According to PET-OMat-S (machine-learned potential), ordered RuGe<sub>0.75</sub>Si<sub>0.25</sub> (R3) has an elastic modulus C<sub>44</sub> of 62.99 GPa, a Poisson's ratio (Hill) of 0.312, a polycrystalline longitudinal sound velocity of 5.359 km/s, a shear sound speed (polycrystalline) of 2.804 km/s and a θ<sub>D</sub>^el of 384.7 K.
At the PBEsol level, NiSi2 (Fm-3m) shows an elastic modulus C<sub>44</sub> of 75.65 GPa.
According to SevenNet-0+D3(BJ) (machine-learned potential), YInGa<sub>2</sub>O<sub>6</sub> (P-3m1) has an elastic modulus C<sub>44</sub> of 85.35 GPa, a Poisson's ratio (Hill) of 0.330, a polycrystalline longitudinal sound velocity of 6.453 km/s, a shear sound speed (polycrystalline) of 3.248 km/s and a θ<sub>D</sub>^el of 471.1 K.
At the PET-OMat-S (machine-learned potential) level, Ru<sub>3</sub>Zr<sub>2</sub>N<sub>5</sub> (R-3m) shows an elastic modulus C<sub>44</sub> of 161.9 GPa, a Poisson's ratio (Hill) of 0.279, a polycrystalline longitudinal sound velocity of 7.429 km/s, a shear sound speed (polycrystalline) of 4.116 km/s and a θ<sub>D</sub>^el of 622.9 K.
At the PET-OMat-S (machine-learned potential) level, YGaAl<sub>2</sub>N<sub>4</sub> (P-42m) shows an elastic modulus C<sub>44</sub> of 67.15 GPa, a Poisson's ratio (Hill) of 0.332, a polycrystalline longitudinal sound velocity of 7.271 km/s, a shear sound speed (polycrystalline) of 3.648 km/s and a θ<sub>D</sub>^el of 521.9 K.
At the PET-OMat-S (machine-learned potential) level, PbMgSSe (P4/mmm) shows an elastic modulus C<sub>44</sub> of 22.97 GPa, a Poisson's ratio (Hill) of 0.257, a polycrystalline longitudinal sound velocity of 4.081 km/s, a shear sound speed (polycrystalline) of 2.335 km/s and a θ<sub>D</sub>^el of 264.9 K.
At the PET-MAD-S 1.6 (machine-learned potential) level, Cu2SnWO6 (R-3) shows an elastic modulus C<sub>44</sub> of 94.52 GPa, a Poisson's ratio (Hill) of 0.321, a polycrystalline longitudinal sound velocity of 6.225 km/s, a shear sound speed (polycrystalline) of 3.198 km/s and a θ<sub>D</sub>^el of 480.2 K.
According to r2SCAN, bcc Mo has an elastic modulus C<sub>44</sub> of 106.8 GPa, a Poisson's ratio (Hill) of 0.299, a polycrystalline longitudinal sound velocity of 6.619 km/s, a shear sound speed (polycrystalline) of 3.543 km/s and a θ<sub>D</sub>^el of 470.7 K. Measurements on it find a C44 of 109 GPa (body-centered cubic, quoted earlier experiment), a Poisson's ratio of 0.293 (bcc), a longitudinal speed of sound of 6.29 km/s (293 K), a transverse speed of sound of 3.35 km/s (polycrystal, 295 K) and a Debye temperature of 470 K (bcc (β), calorimetric, low-temperature specific heat).